When orthorhombic SrGa4 [Fmmm, no. 69] is calculated with DFT (PBEsol), the V/N is 21 Å^3/atom. Experiment gives SrGa4 (I4/mmm) a volume of 21.19 Å³/atom (diffraction). We ran r2SCAN meta-GGA on KInS2 [I-4m2] and found that its E_form is -1.1 eV/atom. When orthorhombic Ta2O5 [Pmmn, no. 59] is calculated with GLLB-SC, the theoretical energy band gap is 4.7 eV. As measured, Ta2O5 (phase not stated) has a band gap of 3.9 eV. When tetragonal Zr3Sc3Ru2Pt4 [I4/mmm, no. 139] is calculated with SG4 (remark: doubtful), the mixing energy relative to Sc3RuPt2 and Zr3RuPt2 in the P4/mmm structure is -9.935 meV atom⁻¹. When MgScAgNi [F-43m] is calculated with HSE06 hybrid DFT, the theoretical energy band gap is 0.0 eV. When Hf2V3Co [R-3m] (-2% uniaxial strain along [11-20]) is calculated with AM05, the DOS near EF (about ±0.2 eV) is 0.847 states/eV per atom. When tetragonal Ni7Al [I4/mmm, no. 139] (biaxially strained by -0.75% in the (100) plane) is calculated with HSE06 hybrid DFT, the theoretical energy band gap is 0.0 eV. When rhombohedral Ge2STe [R3m, no. 160] (at 4 GPa) is calculated with DFT-LDA (remark: without LO-TO splitting), the highest Γ-point phonon frequency is 211 cm-1. We ran HSE06 hybrid DFT on rhombohedral Cd4Zn3S6Se [R3m, no. 160] (biaxially strained by +1% in the (0001) plane) and found that its V/N is 24 Å^3/atom. When orthorhombic YInS3 [Pnma, no. 62] is calculated with DFT (PBEsol) (remark: without LO-TO splitting), the highest Γ-point phonon frequency is 325 cm-1. When tetragonal AgIn2SbS2 [I-4m2, no. 119] is calculated with r2SCAN meta-GGA, the E_form is -0.4 eV/atom. When orthorhombic Cd3SnS2Se2 [Cmmm, no. 65] is calculated with HSE06 hybrid DFT, the theoretical energy band gap is 0.0 eV. We ran PET-OMAD-S (machine-learned potential) on Ag3AsO4 [P-43n] (+2% biaxial strain in the (001) plane) (remark: without LO-TO splitting) and found that its highest Γ-point phonon frequency is 727 cm-1. When Mg2OS [Pmmn] (-0.8% biaxial strain in the (001) plane) is calculated with DFT (PBEsol), the V/N is 14 Å^3/atom. When tetragonal Ga2MoWO8F2 [P-4m2, no. 115] is calculated with HSE06 hybrid DFT (remark: doubtful: the cell and its end members may not have kept one structure), the mixing energy relative to GaMoO4F and GaWO4F in the P4/nmm structure is 0.070 meV atom⁻¹. When MgGaAlSeS2Te [P1] is calculated with HSE06 hybrid DFT, the V/N is 26 Å^3/atom. We ran r2SCAN meta-GGA on Hf6Nb2WIn3 [Cmmm] and found that its E_form is -0.2 eV/atom. We ran r2SCAN meta-GGA on orthorhombic MoAl [Cmcm, no. 63] and found that its mass density is 6.755 g/cm^3, its average nearest-neighbor distance ⟨dNN⟩ is 2.603 Å, its unit-cell parameter a is 2.730 Å, its b is 10.07 Å, its c is 4.398 Å and its average Al-site bond length (2 nearest neighbors) is 2.603 Å. When RuTaO4 [I41md] is calculated with AM05, the DOS near EF (about ±0.4 eV) is 0.431 states/eV per atom and the spin polarization near the Fermi level is -2.95 %. When orthorhombic Ga4PAsSb2 [Pmm2, no. 25] (-0.75% uniaxial deformation along [010]) is calculated with r2SCAN meta-GGA, the E(ε) − E(0) is 0.492 meV atom⁻¹ and the longitudinal stress in uniaxial tension (+) or compression (−) is -0.839 GPa. When trigonal NbTa3CN3 [P3m1, no. 156] is calculated with HSE06 hybrid DFT, the V/N is 11 Å^3/atom. We ran TASK on rhombohedral CsNCO [R3m, no. 160] and found that its effective mass of electrons is 0.63 mₑ. We ran r2SCAN meta-GGA on monoclinic SnHfSi2O8 [P2/m, no. 10] and found that its effective mass of electrons is 0.59 mₑ. When monoclinic SrGa4Se7 [C2/c, no. 15] is calculated with r2SCAN meta-GGA, the min. optical phonon freq. at Γ (imag. as negative) is 26.18 cm-1, the mean clamped-ion dielectric constant is 5.933 and the long-wavelength index of refraction (isotropic average) is 2.436.